{"formula": "AgAuSc", "sg": "P4/nmm", "xc": "PBEsol", "C33 [GPa]": 216.5, "C44 [GPa]": 55.19, "Hill-averaged Poisson ratio": 0.317}
{"formula": "ordered Sc0.2In0.6Ga0.2N", "sg": "R3m", "xc": "PET-OMat-S (machine-learned potential)", "C44 [GPa]": 45.26, "Hill-averaged Poisson ratio": 0.307, "polycrystalline longitudinal sound velocity [km/s]": 5.890, "aggregate shear-wave velocity VS [km/s]": 3.106, "θD from the mean sound velocity [K]": 419.7}
{"formula": "BaKSb", "sg": "F-43m", "xc": "PBEsol+D3(BJ)", "calculated width of the largest electronic gap close to EF [eV]": 1.191, "calculated energy separation between the highest filled and lowest empty states [eV]": 1.191}
{"formula": "CaGe2Ir2", "sg": "I4/mmm", "xc": "optB88-vdW", "density of states within about 0.4 eV of the Fermi energy [states/eV per atom]": 0.297}
{"formula": "SnSTe", "sg": "R3m", "case": "Pb substituting for Sn (3-fold site), 1 in 8", "xc": "TM", "density of states within about 0.4 eV of the Fermi energy [states/eV per atom]": 0.307}
{"formula": "HfZn3Zr12", "sg": "P4/mmm", "case": "neutral hafnium on the zirconium site (Hf_Zr) (site 1 of 5), supercell size: 32 atoms", "xc": "MGGAC", "density of states within about 0.4 eV of the Fermi energy [states/eV per atom]": 0.944}
{"formula": "Cu3Au-type MnNi3", "case": "nickel-site ruthenium (Ru_Ni), sublattice concentration 1/24", "xc": "PBEsol", "substitution energy [eV]": 0.38}
{"formula": "Rb2Sr4Bi2O9F", "sg": "P1", "case": "close pair", "xc": "SevenNet-0 (machine-learned potential)", "remark": "doubtful: the cells may differ in a second way, such as a distortion that only some of them made, so their differences needn't come from the stated change", "pairwise interaction energy ΔE_int (positive = repulsive) [eV]": -0.793}
{"formula": "Ni3Pd (010) surface", "sg": "C2/m", "case": "3.9 Å thin film", "xc": "r²SCAN", "surface energy γ [J m-2]": 2.14}
{"formula": "Mg4VO5", "sg": "I4/m", "case": "(001) surface, 6.4 Å film", "xc": "r2SCAN+D3(BJ)-ATM", "remark": "not the ground state", "electron affinity (EA) [eV]": 1.51}
{"formula": "titanium", "sg": "P6/mmm", "case": "substitutional silicon atom (Si_Ti) (11-fold site), sublattice concentration 1/36", "xc": "r2SCAN+SOC", "density of states within about 0.4 eV of the Fermi energy [states/eV per atom]": 1.028}
{"formula": "antifluorite dimagnesium germanide", "case": "magnesium-site antimony (Sb_Mg), sublattice concentration 1/32", "observed": "undoped Mg2Ge (Fm-3m): band gap = 0.57 eV", "xc": "HSE06", "calculated width of the largest electronic gap close to EF [eV]": 0.398, "calculated energy separation between the highest filled and lowest empty states [eV]": 0.000}
{"formula": "Ni7Al", "sg": "Fm-3m", "xc": "r²SCAN", "density of states within about 0.4 eV of the Fermi energy [states/eV per atom]": 0.970, "degree of spin polarisation around EF [%]": -61.35, "highest spin magnetic moment among all atomic sites [Bohr magnetons]": 0.824}
{"formula": "CNNbZr", "sg": "Pmm2", "xc": "HSE06", "density of states within about 0.4 eV of the Fermi energy [states/eV per atom]": 0.266}
{"formula": "Rh2Ta (001) surface", "sg": "I4_1/amd", "case": "6.0 Å thin film", "xc": "LDA", "remark": "doubtful: it includes the strain energy of another functional's geometry", "surface energy γ [J m-2]": 3.09}
{"formula": "InN3ScY", "sg": "P2/m", "case": "nitrogen-site oxygen (O_N) (next to 3 In, 1 Sc and 2 Y), sublattice concentration 1/12", "xc": "PBEsol", "substitution energy [eV]": -2.64}
{"formula": "ordered Sn0.25Si0.25Ge0.5", "sg": "C222", "case": "neutral vacant tin site (Va_Sn) (site 2 of 2), relative to the pure elements, supercell of 24 atoms", "xc": "AM05", "remark": "doubtful: it includes the strain energy of another functional's geometry", "defect formation enthalpy ΔHf [eV]": 2.48}
{"formula": "ordered AlAs0.4Sb0.6 (010) surface", "sg": "Cm", "case": "8.4 Å thin film", "xc": "r²SCAN", "electron affinity (EA) [eV]": 4.10}
{"formula": "Mg3O6W (010) surface", "sg": "P2_1/c", "case": "10.6 Å thin film", "xc": "MS1", "remark": "doubtful: it includes the strain energy of another functional's geometry", "surface energy γ [J m-2]": 1.14}
{"formula": "Ba3Cd3Ga6LiZn2", "sg": "C2", "xc": "SOGGA11", "density of states within about 0.4 eV of the Fermi energy [states/eV per atom]": 0.489}
{"formula": "AsMgNaO4", "sg": "I-4", "case": "arsenic-site germanium (Ge_As), sublattice concentration 1/5", "xc": "MVS", "M_tot per cell [Bohr magnetons]": 1.003, "highest spin magnetic moment among all atomic sites [Bohr magnetons]": 0.205}
{"formula": "In2Sb4Te9", "sg": "Cm", "case": "nanosheet, 2 ML", "xc": "r2SCAN+D4", "calculated lowest direct bandgap [eV]": 0.487}
{"formula": "AgCo2Cu (11-20) surface", "sg": "R-3m", "case": "6.5 Å thin film", "xc": "r²SCAN", "mean distance to the closest neighbouring atom [Å]": 2.445, "film thickness measured between the outermost atomic centers [Å]": 5.868, "shortest interatomic distance [Å]": 2.307}
{"formula": "IrRhSi2Zn4 (11-20) surface", "sg": "P-6m2", "case": "6.0 Å thin film", "xc": "LDA", "remark": "doubtful: it includes the strain energy of another functional's geometry", "surface energy γ [J m-2]": 1.98}
{"formula": "Pb4SnS5", "sg": "I4/m", "case": "(110) surface, 13.1 Å film", "observed": "bulk Pb0.8Sn0.2S (alloy, Pnma): band gap = 1.22 eV (295 K, diffuse reflectance)", "xc": "HISS", "calculated band gap Eg [eV]": 1.88}
{"formula": "GaHSiSr", "sg": "P3m1", "xc": "HSE12", "calculated lowest direct bandgap [eV]": 1.940}
{"formula": "HfZr3VN5", "sg": "I4mm", "case": "(110) surface, 4.5 Å film", "xc": "r²SCAN", "remark": "not the ground state", "magnetic moment [μB per atom]": 0.21}
{"formula": "Pb2CdO2I2", "case": "N substituting for O in a sheet, 1 in 10", "xc": "HSE06", "calculated width of the largest electronic gap close to EF [eV]": 1.963, "calculated energy separation between the highest filled and lowest empty states [eV]": 1.342, "M_tot per cell [Bohr magnetons]": 1, "highest spin magnetic moment among all atomic sites [Bohr magnetons]": 0.465}
{"formula": "Hf2CrB6", "sg": "P6/mmm", "case": "(10-10) surface, 4.6 Å film", "xc": "HSE06", "magnetic moment [μB per atom]": 0.25}
{"formula": "Ta5WTiC7", "sg": "R3m", "xc": "HSE06", "ΔHf [eV per atom]": -0.65}
{"formula": "Cu2GeTe4Zn", "sg": "I-4", "case": "zinc-site cobalt (Co_Zn), sublattice concentration 1/4", "xc": "PBEsol", "remark": "doubtful: the moment doesn't fit the electron count, so bands are partly filled on this k-mesh", "calculated energy separation between the highest filled and lowest empty states [eV]": 0.000}
{"formula": "FeTi2 (110) surface", "sg": "I4/mmm", "case": "12.5 Å thin film", "xc": "PBEsol", "workfunction [eV]": 4.21}